Computed values

crystal; space group; expt.; method; remark; result
PbFCl-type lanthanum fluoride sulfide; -; -; HSE06 hybrid DFT; -; "lattice thermal conductivity along the a axis at room temperature from the Boltzmann transport equation with HSE06 4.19 W/m·K; BTE-calculated LTC along the b axis at room temperature using HSE06 4.19 W/m·K; c-axis κl at room temperature obtained by solving the BTE at the HSE06 level 3.94 W/m·K; phonon MFP at 50% of cumulative κL at room temperature from the HSE06 Boltzmann transport equation 15.8 nm; mean phonon thermal conductivity κph at room temperature for isotopically pure material (Boltzmann transport, HSE06) 4.11 W/m·K; four-phonon contribution to the total scattering rate of heat-carrying phonons at room temperature (HSE06) 6 %"
paracostibite (cobalt antimony sulfide); -; thermal conductivity = 7.86 W/(m K) (polycrystal, 98% dense, 300 K, laser flash with DSC heat capacity); HSE06 hybrid DFT; -; "lattice thermal conductivity along the a axis at room temperature from the Boltzmann transport equation with HSE06 21.72 W/m·K; BTE-calculated LTC along the b axis at room temperature using HSE06 23.41 W/m·K; c-axis κl at room temperature obtained by solving the BTE at the HSE06 level 17.67 W/m·K; phonon MFP at 50% of cumulative κL at room temperature from the HSE06 Boltzmann transport equation 161.3 nm; mean phonon thermal conductivity κph at room temperature for isotopically pure material (Boltzmann transport, HSE06) 21.26 W/m·K; Γ_4ph/Γ_total of heat-carrying modes (300 K, BTE, HSE06) 2.0 %"
trigonal Ru2SrO6; P-31m, No. 162; -; HSE06 hybrid DFT; without scattering by spins; "lattice thermal conductivity along the a axis at room temperature from the Boltzmann transport equation with HSE06 9.82 W/m·K; BTE-calculated LTC along the b axis at room temperature using HSE06 9.82 W/m·K; c-axis κl at room temperature obtained by solving the BTE at the HSE06 level 4.10 W/m·K; mean phonon thermal conductivity κph at room temperature for isotopically pure material (Boltzmann transport, HSE06) 8.02 W/m·K; maximum directional lattice thermal conductivity κ_lat at room temperature (BTE with HSE06 force constants) 9.82 W/m·K"
orthorhombic vanadium monoxide; Cmcm, No. 63; -; HSE06 hybrid DFT; without scattering by spins; "lattice thermal conductivity along the a axis at room temperature from the Boltzmann transport equation with HSE06 38.75 W/m·K; BTE-calculated LTC along the b axis at room temperature using HSE06 31.50 W/m·K; c-axis κl at room temperature obtained by solving the BTE at the HSE06 level 30.57 W/m·K; mean phonon thermal conductivity κph at room temperature for isotopically pure material (Boltzmann transport, HSE06) 33.63 W/m·K; maximum directional lattice thermal conductivity κ_lat at room temperature (BTE with HSE06 force constants) 38.75 W/m·K"
ScHO; P21/c; -; HSE06 hybrid DFT; -; "lattice thermal conductivity along the a axis at room temperature from the Boltzmann transport equation with HSE06 18.27 W/m·K; BTE-calculated LTC along the b axis at room temperature using HSE06 28.75 W/m·K; c-axis κl at room temperature obtained by solving the BTE at the HSE06 level 36.06 W/m·K; phonon MFP at 50% of cumulative κL at room temperature from the HSE06 Boltzmann transport equation 68.9 nm; mean phonon thermal conductivity κph at room temperature for isotopically pure material (Boltzmann transport, HSE06) 28.18 W/m·K; Γ_4ph/Γ_total of heat-carrying modes (300 K, BTE, HSE06) 3.5 %"
alpha-tellurium dioxide; -; thermal conductivity = 3 W/(m K) (paratellurite, in the basal plane), thermal conductivity = 3 W/(m K) (paratellurite, single crystal); HSE06 hybrid DFT; -; "lattice thermal conductivity along the a axis at room temperature from the Boltzmann transport equation with HSE06 3.11 W/m·K; BTE-calculated LTC along the b axis at room temperature using HSE06 3.11 W/m·K; c-axis κl at room temperature obtained by solving the BTE at the HSE06 level 3.26 W/m·K; phonon MFP at 50% of cumulative κL at room temperature from the HSE06 Boltzmann transport equation 19.4 nm; mean phonon thermal conductivity κph at room temperature for isotopically pure material (Boltzmann transport, HSE06) 3.17 W/m·K; Γ_4ph/Γ_total of heat-carrying modes (300 K, BTE, HSE06) 8.0 %"
Mn2GeO4; Pbam; -; HSE06 hybrid DFT; without scattering by spins; "lattice thermal conductivity along the a axis at room temperature from the Boltzmann transport equation with HSE06 6.80 W/m·K; BTE-calculated LTC along the b axis at room temperature using HSE06 5.51 W/m·K; c-axis κl at room temperature obtained by solving the BTE at the HSE06 level 11.19 W/m·K; mean phonon thermal conductivity κph at room temperature for isotopically pure material (Boltzmann transport, HSE06) 7.88 W/m·K; maximum directional lattice thermal conductivity κ_lat at room temperature (BTE with HSE06 force constants) 11.19 W/m·K"
trigonal In2Sc4O9; P-3c1, No. 165; -; HSE06 hybrid DFT; -; "lattice thermal conductivity along the a axis at room temperature from the Boltzmann transport equation with HSE06 9.04 W/m·K; BTE-calculated LTC along the b axis at room temperature using HSE06 9.04 W/m·K; c-axis κl at room temperature obtained by solving the BTE at the HSE06 level 9.70 W/m·K; phonon MFP at 50% of cumulative κL at room temperature from the HSE06 Boltzmann transport equation 99.2 nm; mean phonon thermal conductivity κph at room temperature for isotopically pure material (Boltzmann transport, HSE06) 9.32 W/m·K; Γ_4ph/Γ_total of heat-carrying modes (300 K, BTE, HSE06) 3.6 %"
monoclinic Cu3GeTa2NbO11; C2/c, No. 15; -; HSE06 hybrid DFT; -; "lattice thermal conductivity along the a axis at room temperature from the Boltzmann transport equation with HSE06 2.42 W/m·K; BTE-calculated LTC along the b axis at room temperature using HSE06 2.32 W/m·K; c-axis κl at room temperature obtained by solving the BTE at the HSE06 level 2.92 W/m·K; phonon MFP at 50% of cumulative κL at room temperature from the HSE06 Boltzmann transport equation 4.9 nm; mean phonon thermal conductivity κph at room temperature for isotopically pure material (Boltzmann transport, HSE06) 2.55 W/m·K; Γ_4ph/Γ_total of heat-carrying modes (300 K, BTE, HSE06) 18.0 %"
orthorhombic magnesium tin nitride; Pna21, No. 33; -; HSE06 hybrid DFT; -; "lattice thermal conductivity along the a axis at room temperature from the Boltzmann transport equation with HSE06 46.19 W/m·K; BTE-calculated LTC along the b axis at room temperature using HSE06 44.91 W/m·K; c-axis κl at room temperature obtained by solving the BTE at the HSE06 level 48.94 W/m·K; phonon MFP at 50% of cumulative κL at room temperature from the HSE06 Boltzmann transport equation 409.5 nm; mean phonon thermal conductivity κph at room temperature for isotopically pure material (Boltzmann transport, HSE06) 51.37 W/m·K; Γ_4ph/Γ_total of heat-carrying modes (300 K, BTE, HSE06) 2.5 %"
monoclinic Ca5P8; C2/m, No. 12; -; HSE06 hybrid DFT; -; "lattice thermal conductivity along the a axis at room temperature from the Boltzmann transport equation with HSE06 4.21 W/m·K; BTE-calculated LTC along the b axis at room temperature using HSE06 4.07 W/m·K; c-axis κl at room temperature obtained by solving the BTE at the HSE06 level 4.97 W/m·K; phonon MFP at 50% of cumulative κL at room temperature from the HSE06 Boltzmann transport equation 25.3 nm; mean phonon thermal conductivity κph at room temperature for isotopically pure material (Boltzmann transport, HSE06) 4.57 W/m·K; Γ_4ph/Γ_total of heat-carrying modes (300 K, BTE, HSE06) 9.9 %"
orthorhombic Al3GaN4; Pmn21, No. 31; -; HSE06 hybrid DFT; -; "lattice thermal conductivity along the a axis at room temperature from the Boltzmann transport equation with HSE06 122.72 W/m·K; BTE-calculated LTC along the b axis at room temperature using HSE06 110.36 W/m·K; c-axis κl at room temperature obtained by solving the BTE at the HSE06 level 125.35 W/m·K; phonon MFP at 50% of cumulative κL at room temperature from the HSE06 Boltzmann transport equation 545.7 nm; mean phonon thermal conductivity κph at room temperature for isotopically pure material (Boltzmann transport, HSE06) 123.95 W/m·K; Γ_4ph/Γ_total of heat-carrying modes (300 K, BTE, HSE06) 2.0 %"
tetragonal HfBaN2; P4/nmm, No. 129; -; HSE06 hybrid DFT; -; "lattice thermal conductivity along the a axis at room temperature from the Boltzmann transport equation with HSE06 7.16 W/m·K; BTE-calculated LTC along the b axis at room temperature using HSE06 7.16 W/m·K; c-axis κl at room temperature obtained by solving the BTE at the HSE06 level 3.83 W/m·K; phonon MFP at 50% of cumulative κL at room temperature from the HSE06 Boltzmann transport equation 12.3 nm; mean phonon thermal conductivity κph at room temperature for isotopically pure material (Boltzmann transport, HSE06) 6.07 W/m·K; Γ_4ph/Γ_total of heat-carrying modes (300 K, BTE, HSE06) 12.5 %"
trigonal V2Mg4O9; P-3c1, No. 165; -; HSE06 hybrid DFT; -; "lattice thermal conductivity along the a axis at room temperature from the Boltzmann transport equation with HSE06 4.56 W/m·K; BTE-calculated LTC along the b axis at room temperature using HSE06 4.56 W/m·K; c-axis κl at room temperature obtained by solving the BTE at the HSE06 level 5.42 W/m·K; phonon MFP at 50% of cumulative κL at room temperature from the HSE06 Boltzmann transport equation 22.4 nm; mean phonon thermal conductivity κph at room temperature for isotopically pure material (Boltzmann transport, HSE06) 4.87 W/m·K; Γ_4ph/Γ_total of heat-carrying modes (300 K, BTE, HSE06) 13.1 %"
NaAuO2; P21/c; -; HSE06 hybrid DFT; -; "lattice thermal conductivity along the a axis at room temperature from the Boltzmann transport equation with HSE06 2.17 W/m·K; BTE-calculated LTC along the b axis at room temperature using HSE06 2.04 W/m·K; c-axis κl at room temperature obtained by solving the BTE at the HSE06 level 3.31 W/m·K; phonon MFP at 50% of cumulative κL at room temperature from the HSE06 Boltzmann transport equation 29.2 nm; mean phonon thermal conductivity κph at room temperature for isotopically pure material (Boltzmann transport, HSE06) 2.45 W/m·K; Γ_4ph/Γ_total of heat-carrying modes (300 K, BTE, HSE06) 26.1 %"
orthorhombic ZnLa2O4; Pnma, No. 62; -; HSE06 hybrid DFT; -; "lattice thermal conductivity along the a axis at room temperature from the Boltzmann transport equation with HSE06 3.57 W/m·K; BTE-calculated LTC along the b axis at room temperature using HSE06 4.33 W/m·K; c-axis κl at room temperature obtained by solving the BTE at the HSE06 level 2.62 W/m·K; phonon MFP at 50% of cumulative κL at room temperature from the HSE06 Boltzmann transport equation 54.0 nm; mean phonon thermal conductivity κph at room temperature for isotopically pure material (Boltzmann transport, HSE06) 3.52 W/m·K; Γ_4ph/Γ_total of heat-carrying modes (300 K, BTE, HSE06) 7.4 %"
Lu2MoO6; C2/c; -; HSE06 hybrid DFT; -; "lattice thermal conductivity along the a axis at room temperature from the Boltzmann transport equation with HSE06 2.46 W/m·K; BTE-calculated LTC along the b axis at room temperature using HSE06 2.04 W/m·K; c-axis κl at room temperature obtained by solving the BTE at the HSE06 level 2.68 W/m·K; phonon MFP at 50% of cumulative κL at room temperature from the HSE06 Boltzmann transport equation 20.8 nm; mean phonon thermal conductivity κph at room temperature for isotopically pure material (Boltzmann transport, HSE06) 2.33 W/m·K; Γ_4ph/Γ_total of heat-carrying modes (300 K, BTE, HSE06) 6.0 %"
monoclinic VCa5O6; C2/m, No. 12; -; HSE06 hybrid DFT; without scattering by spins; "lattice thermal conductivity along the a axis at room temperature from the Boltzmann transport equation with HSE06 16.25 W/m·K; BTE-calculated LTC along the b axis at room temperature using HSE06 15.53 W/m·K; c-axis κl at room temperature obtained by solving the BTE at the HSE06 level 16.72 W/m·K; mean phonon thermal conductivity κph at room temperature for isotopically pure material (Boltzmann transport, HSE06) 16.11 W/m·K; maximum directional lattice thermal conductivity κ_lat at room temperature (BTE with HSE06 force constants) 17.31 W/m·K"
rhombohedral CaFeSnP3O12; R3c, No. 161; -; HSE06 hybrid DFT; without scattering by spins; "lattice thermal conductivity along the a axis at room temperature from the Boltzmann transport equation with HSE06 2.57 W/m·K; BTE-calculated LTC along the b axis at room temperature using HSE06 2.57 W/m·K; c-axis κl at room temperature obtained by solving the BTE at the HSE06 level 2.17 W/m·K; mean phonon thermal conductivity κph at room temperature for isotopically pure material (Boltzmann transport, HSE06) 2.44 W/m·K; maximum directional lattice thermal conductivity κ_lat at room temperature (BTE with HSE06 force constants) 2.57 W/m·K"
orthorhombic barium digermanate; Cmce, No. 64; -; HSE06 hybrid DFT; -; "lattice thermal conductivity along the a axis at room temperature from the Boltzmann transport equation with HSE06 5.73 W/m·K; BTE-calculated LTC along the b axis at room temperature using HSE06 4.55 W/m·K; c-axis κl at room temperature obtained by solving the BTE at the HSE06 level 2.05 W/m·K; phonon MFP at 50% of cumulative κL at room temperature from the HSE06 Boltzmann transport equation 35.5 nm; mean phonon thermal conductivity κph at room temperature for isotopically pure material (Boltzmann transport, HSE06) 4.14 W/m·K; Γ_4ph/Γ_total of heat-carrying modes (300 K, BTE, HSE06) 6.6 %"
ZnAlON; Pca21; -; HSE06 hybrid DFT; -; "lattice thermal conductivity along the a axis at room temperature from the Boltzmann transport equation with HSE06 28.82 W/m·K; BTE-calculated LTC along the b axis at room temperature using HSE06 24.59 W/m·K; c-axis κl at room temperature obtained by solving the BTE at the HSE06 level 32.31 W/m·K; phonon MFP at 50% of cumulative κL at room temperature from the HSE06 Boltzmann transport equation 313.2 nm; mean phonon thermal conductivity κph at room temperature for isotopically pure material (Boltzmann transport, HSE06) 29.73 W/m·K; Γ_4ph/Γ_total of heat-carrying modes (300 K, BTE, HSE06) 4.7 %"
zircon-type lanthanum vanadate; -; -; HSE06 hybrid DFT; -; "lattice thermal conductivity along the a axis at room temperature from the Boltzmann transport equation with HSE06 6.68 W/m·K; BTE-calculated LTC along the b axis at room temperature using HSE06 6.68 W/m·K; c-axis κl at room temperature obtained by solving the BTE at the HSE06 level 10.13 W/m·K; phonon MFP at 50% of cumulative κL at room temperature from the HSE06 Boltzmann transport equation 37.7 nm; mean phonon thermal conductivity κph at room temperature for isotopically pure material (Boltzmann transport, HSE06) 7.83 W/m·K; Γ_4ph/Γ_total of heat-carrying modes (300 K, BTE, HSE06) 7.0 %"
tetragonal CuSrF4; I4/mcm, No. 140; -; HSE06 hybrid DFT; without scattering by spins; "lattice thermal conductivity along the a axis at room temperature from the Boltzmann transport equation with HSE06 3.49 W/m·K; BTE-calculated LTC along the b axis at room temperature using HSE06 3.49 W/m·K; c-axis κl at room temperature obtained by solving the BTE at the HSE06 level 3.64 W/m·K; mean phonon thermal conductivity κph at room temperature for isotopically pure material (Boltzmann transport, HSE06) 3.54 W/m·K; maximum directional lattice thermal conductivity κ_lat at room temperature (BTE with HSE06 force constants) 3.64 W/m·K"
Cu5ZnO8; I-4m2; -; HSE06 hybrid DFT; without scattering by spins; "lattice thermal conductivity along the a axis at room temperature from the Boltzmann transport equation with HSE06 11.80 W/m·K; BTE-calculated LTC along the b axis at room temperature using HSE06 11.80 W/m·K; c-axis κl at room temperature obtained by solving the BTE at the HSE06 level 9.01 W/m·K; mean phonon thermal conductivity κph at room temperature for isotopically pure material (Boltzmann transport, HSE06) 11.02 W/m·K; maximum directional lattice thermal conductivity κ_lat at room temperature (BTE with HSE06 force constants) 11.80 W/m·K"